DFT results

r²SCAN+rVV10 predicts that the (0001) surface of TiW7 (R-3m) has a surface energy per unit area of 3.91 J/m².

the bands' velocities (r²SCAN, with PBEsol's spin-orbit correction) predicts that orthorhombic WB has an unscreened plasma frequency (r2SCAN, spin-orbit corrected where applicable) of 7.21 eV.

r²SCAN+rVV10 gives the (100) facet of copper mercury aluminum selenide CuHg2AlSe4 (#121) a surface energy per unit area of 0.50 J/m².

r²SCANh predicts that spinel Cr2CoO4 has a calculated bandgap of 3.15 eV. Measurements on it find a band gap of 2.5 eV (single crystal, 10 K, optical conductivity onset from reflectivity).

DFT-HSE06 gives the magnesium zinc selenide MgZn2Se3 (#44) a calculated bandgap of 2.82 eV.

DD-r²SCANH with spin-orbit coupling predicts that PbSiO4 (#82) has a minimum direct energy gap less the fundamental gap with the dielectric-dependent hybrid DD-r²SCANH of 0.52 eV.

DFT-r2SCAN gives ordered Ba0.8Ca0.2ZrO3 (#123) a K_0 of 164 GPa.

DFT-r2SCAN predicts that the (132) surface of ZnBe2Se3 (Imm2) has a surface energy per unit area of 0.49 J/m².

Meep, on PBEsol gives antiperovskite TlEr3C (gap: HSE06, wavelength: 365, period: 100, width: 30, height: 150) a wire-grid PER at 365 nm of 30.1 dB and an optical transmission through the wire-grid polarizer (WGP) at 365 nm of 66 %.

DFT-r2SCAN gives intermetallic Y4Ir7Ga6 (#229) an ω_max(Γ) without LO-TO splitting of 231 1/cm, a minimum optical vibrational frequency of 63 1/cm and an in-phase vibration frequency of Y and its periodic replicas of 155.5 1/cm.

DFT-r2SCAN predicts that the (310) facet of vanadium nitride V8N (#136) has a work function Φ of 4.15 eV.

an optimally tuned hybrid (PBE-based, with a spin-orbit correction) gives PbCd2SiP4 (#82) a min. direct gap minus E_g (optimally tuned hybrid DFT) of 0.00 eV.

DFT-r2SCAN predicts that the (11-23) facet of lutetium aluminum oxide Lu3AlO6 (#148) has a surface energy per unit area of 1.49 J/m².

vdW-DF3-opt2 predicts that the titanium selenide TiSe5 (#63) has a magnetization M of 0.00 μB/atom.

DFT-r2SCAN predicts that intermetallic HoMgIn (#189) has a ħω_p (r²SCAN) of 1.88 eV, an electrical resistivity of a square nanowire 8 nm wide at 300 K (r2SCAN) of 44.8 μΩ·cm, a Ziman resistivity ρ_e-ph at T = 77 K (r²SCAN) of 6.40 μΩ·cm, a r2SCAN Drude scattering time τ at 300 K of 42.4 fs, a phonon-limited (1/ρ)(dρ/dT) at T = 300 K from r2SCAN of 0.349 % per K and a ρ_max/ρ_min over crystal directions of 2.58.

DFT-r2SCAN predicts that the (10-11) facet of intermetallic LaAu2Zn3 (#191) has a surface energy per unit area of 1.10 J/m².

DFT-r2SCAN predicts that ordered Mg0.25Cd0.25Zn0.5O (#121) has an average volume per atom of 12.8 Å^3/atom.

PBE0 predicts that the radium calcium dysprosium oxide RaCaDy4O8 (#26) (remark: 4f moments left out) has a magnetization M of 0.00 μB/atom.

r²SCAN with independent particles and HSE06's gap, at long wavelengths gives LiSbS2 (#148) a zero-frequency birefringence at the independent-particle level of 0.198 and a static refractive index in the independent-particle approximation of 2.95.

r²SCAN+U gives o-MnLiO2 an average volume per atom of 9.2 Å^3/atom. In experiments on MnLiO2 (Pmmn), the volume is 9.23 Å³/atom (diffraction).

Boltzmann equation in r²SCAN, with Mg's mass set to 65.4 gives ordered Mg0.25Zn0.75Te (#121) (temperature: 300, mass of: Mg, mass: 65.4) a directionally averaged κ_L at 300 K from the r2SCAN phonon BTE with one element's mass altered of 11.74 W m-1 K-1, a r2SCAN Boltzmann-transport lattice thermal conductivity κ_l along the best-conducting direction at 300 K after mass substitution on one element of 11.91 W m-1 K-1, a smallest principal component of the lattice thermal conductivity tensor at 300 K from the Boltzmann transport equation with r²SCAN and a modified mass for one element of 11.41 W m-1 K-1, a κ_L,max/κ_L,min at 300 K (r²SCAN, BTE, mass of one element modified) of 1.04, an isotopically pure average lattice thermal conductivity at 300 K (r2SCAN, BTE, one element's mass changed) of 12.05 W m-1 K-1 and a mean relative phonon linewidth at 300 K (BTE, r2SCAN, one element's mass changed) of 1.00 %.

DFT-r2SCAN gives the lead magnesium oxide Pb2MgO5 (#63) a largest principal value of the r2SCAN BTE lattice thermal conductivity tensor at 300 K of 6.07 W m-1 K-1.

r²SCAN+U gives Mn2O4B (#14) (remark: without LO-TO splitting) a highest Γ-point phonon frequency of 1362 1/cm.

isotropic Eliashberg theory in r²SCAN predicts that Sc4AsS3 (I4/mmm) has an isotropic Migdal–Eliashberg critical temperature of 1.6 K.